Computed values

Compound; experiment; Theory; Remark; Highest-frequency Γ mode without LO–TO splitting [cm⁻¹]
tetragonal BaMoO₄; highest zone-centre phonon = 892 cm⁻¹ (spontaneous Raman); PBEsol, harmonic, on the crystal relaxed again in that; without LO-TO splitting; 892